Computed values

When the cesium copper selenide CsCu2Se3 (#12) is calculated with r²SCAN+rVV10, the crystal density is 5.06 g/cm³, the signed distance to the hull of all other phases (positive above) is 189 meV per atom and the atomisation energy per atom is 3.25 eV per atom.
When a neutral cobalt-site vacancy (VCo) in Fe-Co-Al compound FeCo4Al3 (#123) is calculated with r²SCAN, the M_tot(with vacancy) − M_tot(pristine) is -0.55 Bohr magnetons.
When Cd2SnSiP4 (#82) is calculated with DD-RSH-CAM with spin-orbit coupling, the calculated DD-RSH-CAM direct–fundamental gap difference E_g,dir − E_g is 0.00 eV.
When the scandium zirconium nitride Sc4ZrN5 (#71) is calculated with r²SCAN (remark: 100% if the elements aren't told apart), the proportion of the equilibrium particle surface occupied by the dominant facet type is 67 %.
When Ba24Pt3Ti20SiO72 (P3m1) is calculated with HSE06, the calculated bandgap is 3.5 eV.
When the lanthanum cobalt silicide La3Co4Si4 (#71) is calculated with r²SCAN, the G-modulus is 43 GPa and the Young modulus is 112 GPa.
When orthorhombic CaGe2O5 is calculated with r²SCAN+U, scaled to measurement, the E_em(Mn²⁺) from r²SCAN+U is 2.32 eV.
When B1 PbTe(100) surface (atoms: as cut) is calculated with r²SCAN+rVV10, the semilocal ionisation potential IP = E_vac − E_V is 4.66 eV and the electron affinity at the semilocal level is 3.65 eV. When PbTe (Fm-3m) is measured, the ionisation energy is 4.9 eV (photoemission threshold). When PbTe (Fm-3m) is measured, the electron affinity is 4.6 eV (photoemission).